Computed values

Pt2SSe2Te (P3m1) by rVV10 -> ΔEf -0.33 eV atom⁻¹
Ta4Ti2C3 (P3m1) by DFT-PBEsol -> ΔEf -0.65 eV atom⁻¹
Sr₄RuN₄ (C2/c) by DFT-PBEsol -> ΔEf -0.53 eV atom⁻¹
TaW₂N₃ (P4/mmm) by RPA@r2SCAN (remark: doubtful: it includes the strain energy of another functional's geometry) -> ΔEf -0.51 eV atom⁻¹
Mg₂La₃Ag (P4/mmm) by MS0 -> ΔEf -0.19 eV atom⁻¹
InGa₂Al₃As₄Bi₂ (Cm) by DFT-PBEsol -> ΔEf -0.14 eV atom⁻¹
Zr₄Cd (I4/mmm) by DFT-HSE06 -> ΔEf -0.04 eV atom⁻¹
RbScSe₂ (R-3m) by DFT-PBEsol -> ΔEf -1.61 eV atom⁻¹
Ta2C (P-31m) by r2SCAN+SOC -> ΔEf -0.68 eV atom⁻¹ [measured: Ta2C (P-3m1): formation enthalpy = -51 kcal/mol, or -0.737 eV/atom (298 K)]
TiCu₂ (Fd-3m) by SOGGA11 -> ΔEf -0.03 eV atom⁻¹
CsRbIn2Br6 (Cm) by DFT-PBEsol -> ΔEf -1.33 eV atom⁻¹
NaAgCdGeO₄ (I-4) by DFT-HSE06 -> ΔEf -1.28 eV atom⁻¹
Ga₃P₂As (C2/m) by r2SCAN-L (remark: doubtful: it includes the strain energy of another functional's geometry) -> ΔEf -0.32 eV atom⁻¹
Ni₂AuIn₂ (P3m1) by SCAN (remark: doubtful: it includes the strain energy of another functional's geometry) -> ΔEf -0.19 eV atom⁻¹
GaAlP₂ (P-4m2) by RPA@r2SCAN -> ΔEf -0.67 eV atom⁻¹
Sr₂BiBr₂ (I4/mmm) by DFT-r2SCAN -> ΔEf -1.64 eV atom⁻¹
Ru₃P₂ (P-3m1) by DFT-r2SCAN -> ΔEf -0.56 eV atom⁻¹
Sr₂SeF₂ (I4/mmm) by DFT-r2SCAN (remark: doubtful: two programs disagree under PBEsol) -> ΔEf -3.46 eV atom⁻¹
Sr₂Ir (Fm-3m) by DFT-PBEsol -> ΔEf -0.02 eV atom⁻¹
TiV₂C₂ (Immm) by DFT (LDA) -> ΔEf -0.69 eV atom⁻¹
YZr₃Co₆Al₂ (R3m) by DFT-PBEsol -> ΔEf -0.40 eV atom⁻¹
CaCd₃ (Pm-3m) by PET-OMat-S (machine-learned potential) -> ΔEf -0.24 eV atom⁻¹ [measured: CaCd3 (phase not stated): formation enthalpy = -126 kJ/mol, or -0.3265 eV/atom]
Al₄PAsSb₂ (P-4m2) by DFT (LDA) -> ΔEf -0.33 eV atom⁻¹
LiNbO3-type MgTiO₃ (R3c) by AM05 (remark: doubtful: it includes the strain energy of another functional's geometry) -> ΔEf -2.92 eV atom⁻¹ [measured: MgTiO3 (R-3): formation enthalpy = -1570 kJ/mol (298 K, Kubaschewski's thermochemical tables)]